formula & symmetry & theory & remark & volume [Å³ per atom] & measured \\
\hline
Rh8Ni6SnGe & Cmmm, No. 65 & MACE-MPA-0 (machine-learned potential) & - & 13.3 & - \\
Sc6Ir5 & Immm, No. 71 & r2SCAN+SOC & - & 17.8 & - \\
BaSrCrNbO6 & F-43m, No. 216 & PBEsol+U & not the ground state & 12.6 & - \\
Ga3Al2P4Sb & Imm2, No. 44 & PET-OMat-S (machine-learned potential) & - & 22.5 & - \\
Zn4O3S & I-42m, No. 121 & PET-OMat-S (machine-learned potential) & - & 14.0 & - \\
CaPdGa2Ge & I4mm, No. 107 & vdW-DF3-opt1 & - & 18.9 & - \\
Ba3SrZr2S4Te4 & Amm2, No. 38 & PET-OMat-S+D3(BJ) (machine-learned potential) & - & 30.4 & - \\
Ga3SeS2 & Cm, No. 8 & PET-OMAD-S+D3(BJ) (machine-learned potential) & - & 21.2 & - \\
CoPt & P4/nmm & MACE-MPA-0 (machine-learned potential) & - & 13.5 & CoPt (P4/mmm): volume 13.34 Å³/atom (diffraction) \\
SrYAu2Al2 & Pmn2_1, No. 31 & PBEsol & - & 21.5 & - \\
HfTi3Ge2 & Fmm2 & r2SCAN & - & 17.0 & - \\
beryllium diphosphide & P4_12_12, No. 92 & r2SCAN & - & 16.4 & - \\
HfZr2TiTe8 & P2/m, No. 10 & rVV10 & - & 30.5 & - \\
Sc2CF2 & P-3m1, No. 164 & vdW-DF3-opt1 & - & 12.3 & - \\
Ca3SeC3 & P-6m2, No. 187 & PBEsol & - & 18.5 & - \\
Ba3Au2In7 & R-3m & PET-OMat-S (machine-learned potential) & - & 29.2 & - \\
Ba2CaLaTe4 & P2/m, No. 10 & HSE06 & - & 37.7 & - \\
Ta2NiRh3 & C2, No. 5 & PBEsol & - & 14.4 & - \\
BaIrAl4 & Pmma, No. 51 & PET-OMat-S (machine-learned potential) & - & 21.7 & - \\
Ti4TaCo3 & P4/mmm, No. 123 & PBEsol & - & 13.7 & - \\
Cr4ZnC2P & P-6m2, No. 187 & PBEsol & - & 10.4 & - \\
Ba4SnGeO8 & Pm, No. 6 & rigid-ion Morse (force field) & - & 19.1 & - \\
tetragonal silicon disulfide & - & PBEsol & - & 21.7 & volume 21.34 Å³/atom (diffraction) \\
TiAlN2 & P3m1 & PBEsol & - & 11.3 & - \\
Mg2Cd2SeTe3 & Amm2, No. 38 & HSE06 & - & 32.7 & - \\
SiBiTe3 & R-3, No. 148 & PET-OMAD-S+D3(BJ) (machine-learned potential) & - & 29.5 & - \\
BaMg2AgIn & Fmm2, No. 42 & PET-OMAD-S (machine-learned potential) & - & 27.5 & - \\
Au3Ag2 & I4/mmm, No. 139 & EAM (force field) & - & 16.8 & - \\
Fe9AlGa2 & P-3m1 & PBEsol & - & 11.7 & - \\
ZrAgAl & P6_3/mmc, No. 194 & r2SCAN & - & 18.6 & - \\
MgCd2SSe2 & Immm & PBEsol & - & 20.9 & - \\
Sc2Hf2CoIrCu2 & P-4m2, No. 115 & PBEsol & - & 16.1 & - \\